compound, space group, method, remark, result, measured
InBO3, "R32, No. 155", optB86b-vdW, -, ΔH_f -2.1 eV per atom, -
AcHO, R-3m, r²SCAN+rVV10, -, magnetic moment 0.0 μB per atom, -
KMoO3, Pm-3m, DFT (r2SCAN), -, D_calc 5.06 g/cc; energy above the convex hull of competing phases -1 meV per atom; cohesive energy per atom 5.23 eV per atom; DOS at E_F 0.21 per eV per atom, -
BeCuGe2SiAs5, "P1, No. 1", "a calculation of effective masses (r²SCAN on HSE06's structure, without spin-orbit coupling)", -, mean hole effective mass m_h* 0.25 m_0; DOS effective mass of electrons m_de 0.71 m_0; effective electron mass m_n* in the direction of lowest mass 0.17 m_0; electron effective mass in the heaviest direction 0.45 m_0; interband spacing to the next-higher band at the electron band edge 1.37 eV; hole density-of-states effective mass 0.49 m_0, -
Ti2O7C2, "C2/m, No. 12", r²SCAN+D4, -, D_calc 1.97 g/cc; energy above the convex hull of competing phases 176 meV per atom, -
Ba2ScSbO6, Fm-3m, r²SCAN+rVV10, -, total (electronic + ionic) dielectric constant 19, Ba2ScSbO6 (tetragonal): static permittivity 24.3 (at 1 MHz)
ZnCuBa2, "R3m, No. 160", linear response in PBEsol, -, electron-phonon interaction constant λ 0.42, -
ICl, "P21/c, No. 14", r²SCAN+rVV10, -, volume per atom 33 Å^3/atom, volume 35.72 Å³/atom (diffraction)
KLiSe, P4/nmm, r²SCAN+rVV10, -, volume per atom 24 Å^3/atom, volume 24.62 Å³/atom (diffraction)
SnCs2As2, "Ibam, No. 72", hybrid DFT (HSE06), -, calculated direct gap E_g^dir 2.00 eV, -
Na5As2H, "P4mm, No. 99", DFT (r2SCAN), -, D_calc 2.50 g/cc; energy above the convex hull of competing phases 21 meV per atom; cohesive energy per atom 2.16 eV per atom, -
Hg2Rh, "I4/mmm, No. 139", isotropic Eliashberg theory in PBEsol, -, superconducting critical temperature T_c from the isotropic Eliashberg equations 0.0 K, -
BiPb3, "Cmcm, No. 63", linear response in PBEsol, -, electron-phonon interaction constant λ 1.35, "Pb0.75Bi0.25 (alloy, amorphous): electron–phonon coupling constant 2.7 (film, tunnelling, superconducting tunneling)"
Nb2Zr3Ge3B, "P-1, No. 2", DFT (r2SCAN), -, magnetic moment 0.0 μB per atom, -
Na2Sr(CO3)2, P1, DFT (r2SCAN), -, volume per atom 13 Å^3/atom, -
InGeTe3, R-3, DFT (r2SCAN), -, highest hole effective mass in any crystal direction 2.33 m_0; hole density-of-states effective mass 3.84 m_0; separation ΔE between the top valence band and the next lower band at the hole band edge 0.26 eV; smallest energy separation to the next band among states near the valence band maximum 0.00 eV; mean effective mass m* of the heavier charge carrier 0.65 m_0, -
NaBO2, "Cmc21, No. 36", hybrid DFT (HSE06), -, calculated bandgap 6.1 eV, -
NiLaC2, "Amm2, No. 38", r²SCAN+rVV10, -, ΔH_f -0.4 eV per atom, -
SnTl4Se3, "I4cm, No. 108", r²SCAN+rVV10, -, calculated bandgap 0.5 eV, -
BiCa2TlTe4, "Cmmm, No. 65", r²SCAN+rVV10, -, magnetic moment 0.0 μB per atom, -
high-temperature clinoenstatite (MgSiO3), C2/c, "r²SCAN, of the electrons alone, at long wavelengths", -, refractive index 1.636; birefringence δ 0.009, "MgSiO3 (enstatite (orthorhombic), Pbca): size of the birefringence 0.009; MgSiO3 (phase not stated): refractive index 1.65 (at 589 nm)"
CuZnGeSi2As5, P1, hybrid DFT (HSE06), -, ΔH_f -0.2 eV per atom, -
InAcLa2, "Cmcm, No. 63", r²SCAN+rVV10, the magnetic order is undecided, magnetic moment 0.1 μB per atom, -
PbBeF4, I-42m, r²SCAN+rVV10, -, magnetic moment 0.0 μB per atom, -